Computed values

[PBEsol] MgAgAs [F-43m]: formation energy = -0.2 eV per atom
[PBE] AlB2N2P [No. 119] (remark: doubtful: it includes the strain energy of another functional's geometry): formation energy = -0.7 eV per atom
[LAK] InGaP2 [No. 156], [0001] axis strained by +3.6%, remaining dimensions unchanged: calculated band gap = 1.1 eV [lab value: unstrained InGaP2 (phase not stated): band gap 1.8 eV]
[PBEsol] cubic perovskite KTaO3, -4.5% [001] uniaxial strain: E_strained − E_unstrained = 41.55 meV per atom, uniaxial stress (tension positive) = -24.60 GPa
[PBEsol] MoSb [No. 187]: ab-plane electron-phonon resistivity at 300 K = 21.70 μΩ cm, e-ph resistivity at 300 K (I ∥ c) = 20.77 μΩ cm, λep = 0.355, 300 K electron mean free path = 7.955 nm
[PBEsol] MgAl2O4 spinel [No. 227], -3% [001] uniaxial strain: E_strained − E_unstrained = 4.110 meV per atom, uniaxial stress (tension positive) = -4.293 GPa
[PET-OMAD-S (machine-learned potential)] Cd2AuSn [No. 216]: formation energy = 0.0 eV per atom
[LDA] CdGeO3 ilmenite [R-3]: formation energy = -1.8 eV per atom
[LDA] AlB2P2As [I-4m2] (remark: doubtful): conduction-band effective mass = 0.37 m_e
[PBEsol] B2NP [No. 115], -1% [001] uniaxial strain: average volume per atom = 9 Å³ per atom
[PBEsol] Al2PAs [No. 115]: density ρ = 3.069 g/cm^3, average nearest-neighbour interatomic distance = 2.399 Å, unit cell dimension a = 3.941 Å, c = 5.570 Å, mean distance between the aluminum site and the 4 closest atoms = 2.413 Å
[PET-MAD-S 1.6 (machine-learned potential)] B2 TiAl: average volume per atom = 16 Å³ per atom
[PET-OMAD-S (machine-learned potential)] cubic BaF2, under 5 GPa: average volume per atom = 18 Å³ per atom [lab value: BaF2 (Fm-3m) at ambient pressure: volume 19.86 Å³/atom (diffraction)]
[r2SCAN] TaCoNiAl [P4mm], on the lattice of TaRuNiAl: magnetic moment per atom = 0.6 μB/atom
[EAM (force field)] B2 WMo [No. 221]: Voigt–Reuss–Hill shear modulus = 137.4 GPa, Hill-averaged Young's modulus = 356.9 GPa, c11 = 488.1 GPa, c12 = 199.1 GPa, c44 = 132.9 GPa, isotropic Poisson ratio (VRH) = 0.299
[CHGNet 0.3.0 (machine-learned potential)] Cu3Au-type PdCu3, (001) biaxial strain, ε∥ = +1.6%, ε⊥ = 0 (remark: without LO-TO splitting): highest-frequency Γ mode without LO–TO splitting = 184 cm-1